According to sX-LDA, Rb3InP2 (Ibam) has a calculated direct band gap of 0.713 eV.
As measured, Sr2Sb2O2S3 (P21/c) has a band gap of 2.44 eV (powder, diffuse reflectance). According to HSE06, Sr2Sb2O2S3 (C2/m, no. 12) has a calculated direct band gap of 1.752 eV.